DFT results

crystal  symmetry  functional  remark  result  lab value
Ni  #225  LDA  -  elastic constant C<sub>12</sub> 206.6 GPa; elastic constant C<sub>44</sub> 159.6 GPa; maximum site-projected spin moment 0.637 μB; VRH Poisson's ratio 0.303; polycrystalline P-wave velocity 6.469 km s⁻¹; transverse sound velocity v<sub>t</sub> of the polycrystalline aggregate 3.438 km s⁻¹  C12 = 147.3 GPa (single crystal, 293 K, adiabatic), C44 = 118.5 GPa (single crystal, magnetically saturated), ordered moment = 0.62 μB (for Ni, neutron scattering), Poisson's ratio = 0.31 (293 K), longitudinal speed of sound = 5630 m/s (from measured elastic properties), transverse speed of sound = 3078 m/s (293 K, unmagnetised, hard)
face-centered cubic Co  -  PBEsol  -  elastic constant C<sub>12</sub> 196.9 GPa; elastic constant C<sub>44</sub> 164.1 GPa; maximum site-projected spin moment 1.584 μB; VRH Poisson's ratio 0.294; polycrystalline P-wave velocity 6.477 km s⁻¹; transverse sound velocity v<sub>t</sub> of the polycrystalline aggregate 3.496 km s⁻¹  C12 = 160 GPa (298 K), C44 = 92 GPa (298 K), Poisson's ratio = 0.337 (β (fcc), 298 K); Co (P63/mmc): longitudinal speed of sound = 5.88 km/s (293 K), transverse speed of sound = 3000 m/s; Co (cubic close-packed (fcc), nanocrystalline, Fm-3m): ordered moment = 1.8 μB (film, 21.6 nm, for Co, 300 K, SQUID magnetometry)
γ′-Ni<sub>3</sub>Al  -  PBE  -  elastic constant C<sub>12</sub> 149.7 GPa; elastic constant C<sub>44</sub> 129.5 GPa; maximum site-projected spin moment 0.257 μB; ħω_p (directional average) 4.311 eV; direction-averaged ρλ 9.925 10⁻¹⁶ Ω m²; VRH Poisson's ratio 0.295  C12 = 148 GPa (γ'), C44 = 125.8 GPa (cubic L12, single crystal), ordered moment = 0.075 μB (cubic Cu3Au type (L1_2), for Ni, magnetisation), Poisson's ratio = 0.305 (polycrystal, 298 K)
L12 Pt<sub>3</sub>Fe  #221  PBEsol  not the ground state  elastic constant C<sub>12</sub> 211.7 GPa; elastic constant C<sub>44</sub> 115.6 GPa; maximum site-projected spin moment 3.185 μB; VRH Poisson's ratio 0.338; polycrystalline P-wave velocity 4.527 km s⁻¹; transverse sound velocity v<sub>t</sub> of the polycrystalline aggregate 2.237 km s⁻¹  ordered moment = 3.3 μB (Cu3Au type, for Fe, 0 K, saturation moment)
fcc Fe  Fm-3m  PBE  not the ground state  elastic constant C<sub>12</sub> 147.5 GPa; elastic constant C<sub>44</sub> 192.4 GPa; maximum site-projected spin moment 1.003 μB  C12 = 122 GPa (fcc, 1428 K), C44 = 77 GPa (γ (fcc), single crystal, 1428 K, adiabatic, approximate), ordered moment = 0.7 μB (γ (fcc), for Fe, approximate, metastable γ-Fe at low temperature)
L12 NiPt<sub>3</sub>  -  LDA  -  elastic constant C<sub>12</sub> 247.7 GPa; elastic constant C<sub>44</sub> 133.1 GPa; maximum site-projected spin moment 0.546 μB; VRH Poisson's ratio 0.343; polycrystalline P-wave velocity 4.707 km s⁻¹; transverse sound velocity v<sub>t</sub> of the polycrystalline aggregate 2.301 km s⁻¹  -
Hf<sub>2</sub>SnSiO<sub>8</sub>  #119  PBEsol  doubtful: two programs disagree under PBEsol  elastic constant C<sub>12</sub> 114.6 GPa  -
CsCl-type TiCo  -  PBE  -  elastic constant C<sub>12</sub> 117.9 GPa; elastic constant C<sub>44</sub> 66.90 GPa; maximum site-projected spin moment 0.948 μB; VRH Poisson's ratio 0.319; polycrystalline P-wave velocity 6.144 km s⁻¹; transverse sound velocity v<sub>t</sub> of the polycrystalline aggregate 3.169 km s⁻¹  C12 = 129 GPa (rectangular parallelepiped resonance), C44 = 68 GPa (rectangular parallelepiped resonance)
Mn  Im-3m  PBE  not the ground state  elastic constant C<sub>12</sub> 241.7 GPa; elastic constant C<sub>44</sub> 144.3 GPa; maximum site-projected spin moment 0.865 μB; VRH Poisson's ratio 0.401  Mn (cubic): Poisson's ratio = 0.24; Mn (α, I-43m): ordered moment = 0.5 μB (for Mn, neutron diffraction)
VMn<sub>2</sub>Sn  #225  r2SCAN  doubtful  elastic constant C<sub>12</sub> 88.54 GPa; elastic constant C<sub>44</sub> 84.25 GPa; maximum site-projected spin moment 3.709 μB; VRH Poisson's ratio 0.313; polycrystalline P-wave velocity 4.597 km s⁻¹; transverse sound velocity v<sub>t</sub> of the polycrystalline aggregate 2.398 km s⁻¹  -
L12 Ni3Fe  Pm-3m  PBE  -  elastic constant C<sub>12</sub> 154.2 GPa; elastic constant C<sub>44</sub> 128.7 GPa; maximum site-projected spin moment 2.895 μB; VRH Poisson's ratio 0.290; polycrystalline P-wave velocity 6.091 km s⁻¹; transverse sound velocity v<sub>t</sub> of the polycrystalline aggregate 3.313 km s⁻¹  C12 = 153.8 GPa (rectangular parallelepiped resonance), C44 = 124 GPa (298 K), ordered moment = 2.75 μB (for Fe, neutron diffraction)
VNiSi  #216  PBEsol  -  elastic constant C<sub>12</sub> 141.4 GPa; elastic constant C<sub>44</sub> 92.72 GPa; maximum site-projected spin moment 0.741 μB  -
CrMoC<sub>2</sub>  #123  revPBE  -  elastic constant C<sub>12</sub> 214.6 GPa; elastic constant C<sub>13</sub> 120.5 GPa; elastic constant C<sub>33</sub> 654.5 GPa; elastic constant C<sub>44</sub> 109.4 GPa; maximum site-projected spin moment 1.789 μB  -
γ′-Fe<sub>4</sub>C  #221  PBE  -  elastic constant C<sub>12</sub> 166.2 GPa; elastic constant C<sub>44</sub> 28.78 GPa  -
Co<sub>3</sub>Fe  #221  PBE  -  elastic constant C<sub>12</sub> 170.2 GPa; elastic constant C<sub>44</sub> 129.3 GPa; maximum site-projected spin moment 2.635 μB; VRH Poisson's ratio 0.313; polycrystalline P-wave velocity 6.044 km s⁻¹; transverse sound velocity v<sub>t</sub> of the polycrystalline aggregate 3.155 km s⁻¹  -
AgTiCo<sub>6</sub>C<sub>2</sub>  #123  PBEsol  -  elastic constant C<sub>12</sub> 150.7 GPa; elastic constant C<sub>13</sub> 155.0 GPa; elastic constant C<sub>33</sub> 402.6 GPa; elastic constant C<sub>44</sub> 77.49 GPa  -